{"formula": "In2Ti4V2N5", "sg": "P-3m1", "xc": "DFT (r2SCAN)", "volume [Å3/atom]": 11.6}
{"formula": "K16Zn8OTe15", "sg": "Pmn21", "xc": "r2SCAN+rVV10", "volume [Å3/atom]": 33.6}
{"formula": "Na2Hg3In", "sg": "P-6m2", "xc": "r2SCAN+rVV10", "volume [Å3/atom]": 23.6}
{"formula": "Rh5Bi8", "sg": "P-1", "xc": "r2SCAN+rVV10", "volume [Å3/atom]": 23.5}
{"formula": "Ni19FeO20", "sg": "P-1", "xc": "r2SCAN+U", "volume [Å3/atom]": 9.2}
{"formula": "ScZrBe2Si2", "sg": "P-3m1", "xc": "DFT (r2SCAN)", "volume [Å3/atom]": 14.8}
{"formula": "Si3SeS5", "sg": "C2/m", "xc": "r2SCAN+rVV10", "volume [Å3/atom]": 24.9}
{"formula": "Al2SiO5", "sg": "C2/m", "xc": "DFT (r2SCAN)", "volume [Å3/atom]": 9.1, "experiment": "Al2SiO5 (P-1): volume 9.14 Å³/atom (diffraction)"}